| Formula | Space group | Functional | Longitudinal wave velocity vl [km s⁻¹] | Transverse sound velocity [km s⁻¹] | T_Debye [K] | measured |
|---|---|---|---|---|---|---|
| rhombohedral S | R-3 | MS2 | 1.92 | 1.17 | 115 | S (orthorhombic, Fddd): Debye temperature = 165 K (0 to 10 K, calorimetric) |
| body-centered cubic W | - | PBE+D3 | 5.26 | 2.89 | 382 | longitudinal speed of sound = 5221 m/s (293 K, annealed), transverse speed of sound = 2.89 km/s (ultrasonic), Debye temperature = 315 K (calorimetric, fit at T near theta/2) |
| LiF | Fm-3m | vdW-DF-cx | 7.30 | 4.50 | 728 | longitudinal speed of sound = 7.149 km/s (NaCl structure, polycrystal, derived from elastic constants and density, VRH average), transverse speed of sound = 4.31 km/s, Debye temperature = 734 K (from elastic constants, limit T to 0 K) |
| rock-salt EuO | - | revPBE+D3 | 4.62 | 2.74 | 358 | Debye temperature = 353 K |
| CoPS3 | C2/m | r²SCAN+rVV10 | 4.61 | 2.67 | 292 | - |
| half-Heusler TiCoSb | F-43m | optB88-vdW | 5.67 | 3.14 | 404 | longitudinal speed of sound = 5.691 km/s (half-Heusler, ceramic), transverse speed of sound = 3.237 km/s, Debye temperature = 417 K (half-Heusler, from elastic constants, sound velocity measurement) |
| D019 Sc3In | - | vdW-DF2 | 4.91 | 2.81 | 322 | Debye temperature = 343 K (from elastic constants, sound velocity) |
| LuCoC2 | Amm2 | BEEF-vdW | 5.66 | 3.23 | 468 | Debye temperature = 444 K (orthorhombic CeNiC2-type, calorimetric, low temperature specific heat) |
| zinc-blende CuI | - | revPBE+D3 | 3.31 | 1.49 | 166 | longitudinal speed of sound = 2.797 km/s (zincblende, single crystal, 300 K, Hill average of single-crystal constants, ultrasonic pulse), Debye temperature = 181 K (zincblende) |
| CsCl-type CsBr | Pm-3m | revPBE | 1.92 | 1.02 | 86.5 | longitudinal speed of sound = 2.491 km/s (CsCl type, single crystal, 286 K, Hill average of single-crystal constants, ultrasonic pulse), transverse speed of sound = 1.393 km/s (CsCl structure, polycrystal, derived from elastic constants and density, VRH average), Debye temperature = 149 K (CsCl structure, 298 K, from elastic constants) |
| C15b ZrNi5 | - | optB88-vdW | 5.93 | 3.14 | 450 | Debye temperature = 485 K (AuBe5 type) |
| Ca3Al2Si3O12 | Ia-3d | rev-vdW-DF2 | 9.13 | 5.35 | 806 | longitudinal speed of sound = 9.31 km/s (grossular (garnet)), transverse speed of sound = 5.5 km/s (from the shear modulus), Debye temperature = 824 K (grossular garnet, 300 K) |
| rhombohedral Bi2Te3 | R-3m | optB86b-vdW | 2.65 | 1.55 | 150 | longitudinal speed of sound = 2600 m/s (bulk reference value), transverse speed of sound = 1.55 km/s (polycrystal, 300 K, resonant ultrasound), Debye temperature = 155 K (calorimetric, near 0 K, from T^3 law) |
| hexagonal close-packed Re | - | revTPSS | 5.58 | 3.03 | 412 | longitudinal speed of sound = 5360 m/s (hcp, 293 K), transverse speed of sound = 2.89 km/s (ultrasonic), Debye temperature = 430 K (compiled low-temperature limit) |
| BaMn2Sb2 | I4/mmm | optB88-vdW | 3.35 | 1.81 | 200 | Debye temperature = 202 K (tetragonal ThCr2Si2-type, calorimetric, heat capacity) |
| YNiC2 | Amm2 | vdW-DF-cx | 7.18 | 4.18 | 600 | YNiC2 (Cm): Debye temperature = 620 K (polycrystal, calorimetric, relaxation calorimetry) |